First-principles data

Task: estimate the MS1 result for monoclinic Co5NiAl6 in P2/m.
Answer: DOS within ~0.4 eV of E_F 0.495 states/eV per atom

Task: estimate the MACE-MPA-0 (machine-learned potential) result for the P_Te defect in tetragonal Hg2STe in P-4m2 (1 in 8).
Answer: substitutional energy 0.73 eV

Task: estimate the WC result for the monoclinic K2MgGeS4(100) surface in C2 (10.6 Å film).
Answer: IP 5.43 eV

Q: What does HSE12 give for a 2D form of monoclinic Bi5SbSe3Te6 in Cm (1 layer) (remark: doubtful)?
A: The IP is 5.93 eV.

Task: estimate the HISS result for the titania-II(110) surface in Pbcn (10.5 Å film).
Answer: theoretical E_g 5.04 eV
In the lab, TiO2 (Pbcn) shows a band gap of 3.18 eV (powder, nanostructure, valence-loss EELS and UV-VIS diffuse reflectance).

Task: estimate the DFT (PBEsol) result for the orthorhombic TaMoO4(100) surface in Cmmm (13.9 Å film).
Answer: electron work function 4.35 eV

Q: What does r2SCAN meta-GGA give for tetragonal SrScAs in P4/nmm?
A: The formation energy is -1.06 eV per atom.

Task: estimate the vdW-DF3-opt1 result for the orthorhombic Cd4ZnSTe4(100) surface in Imm2 (4.4 Å film).
Answer: IP 5.36 eV

Q: What does PET-MAD-S 1.6 (machine-learned potential) give for the Va_Ge^{0} defect (site 5 of 9) in rhombohedral Ge9Si7 in R3m (48-atom cell, Ge-rich)?
A: The defect formation energy is 2.61 eV.

Task: estimate the r2SCAN meta-GGA result for orthorhombic Y4AsSb3 in Cmmm.
Answer: DOS within ~0.4 eV of E_F 0.118 states/eV per atom

Q: What does r2SCAN meta-GGA give for the Pt_i^{0} defect in trigonal HfTiPtS6 in P3m1 (36-atom cell, from the pure elements) (remark: doubtful: it includes the strain energy of another functional's geometry)?
A: The defect formation energy is 0.65 eV.

Q: What does rVV10 give for a 2D form of orthorhombic ZrSnS2Se2 in Pmn21 (1 layer)?
A: The IP is 6.31 eV.

Q: What does DFT (PBEsol) give for the trigonal HfTi2MoN4(11-20) surface in P-3m1 (4.4 Å film)?
A: The DOS within ~0.2 eV of E_F is 0.772 states/eV per atom.

Task: estimate the HSE06 hybrid DFT result for the monoclinic NiV2Se4(010) surface in C2/m (5.0 Å film).
Answer: theoretical E_g 0.00 eV

Q: What does r2SCAN meta-GGA give for the Zn_Ag^{0} defect in rhombohedral BaAgZn2 in R3m (32-atom cell, from the pure elements)?
A: The defect formation energy is -0.05 eV.

Q: What does r2SCAN+SOC give for the Ga_In^{0} defect (site 1 of 2) in orthorhombic In2Ga3BAs6 in Pmm2 (24-atom cell, from the pure elements) (remark: doubtful: it includes the strain energy of another functional's geometry)?
A: The defect formation energy is -0.29 eV.

Task: estimate the r2SCAN meta-GGA result for Nb substituting for Hf (site 2 of 4) in Hf7C3 in R-3m (1 in 28).
Answer: DOS within ~0.4 eV of E_F 0.535 states/eV per atom

Task: estimate the DFT (PBEsol) result for the Va_La^{0} defect in tetragonal LaZnAl2Si in I4mm (25-atom cell, from the pure elements).
Answer: defect formation energy 3.47 eV

Task: estimate the r2SCAN meta-GGA result for orthorhombic HfTi3Ni2Si4 in Amm2.
Answer: mean interatomic distance between hafnium and its 15 nearest neighbouring atoms 2.907 Å

Task: estimate the CHGNet 0.3.0+D3(BJ) (machine-learned potential) result for the thortveitite-type erbium disilicate(110) surface (5.3 Å film).
Answer: surface energy per unit area 1.17 J/m²

Q: What does r2SCAN meta-GGA give for tetragonal SnGeC4Si2 in I-4?
A: The elastic modulus C44 is 202.2 GPa, the ΔH_mix relative to SnGe5Si2 (I-4) and SnC5Si2 (I-4) is -269.4 meV/atom, the ν_H is 0.179, the empirically predicted hardness H_V is 23.68 GPa, the isotropic aggregate V_P is 8.848 km/s and the transverse sound velocity v_t of the polycrystalline aggregate is 5.532 km/s.

Task: estimate the DFT (PBEsol) result for the Hg_Cu defect in 3R delafossite YCuO2 (1 in 7).
Answer: total magnetic moment per cell 0.926 μB and largest local magnetic moment (spin contribution) 0.175 μB

Task: estimate the r2SCAN meta-GGA result for the rhombohedral Rh3In4(0001) surface in R-3m (14.5 Å film) (remark: doubtful).
Answer: electron work function 4.36 eV

Q: What does AM05 give for Ba2ZnSi2O7 in C2/c (remark: doubtful: it includes the strain energy of another functional's geometry)?
A: The formation energy is -2.75 eV per atom.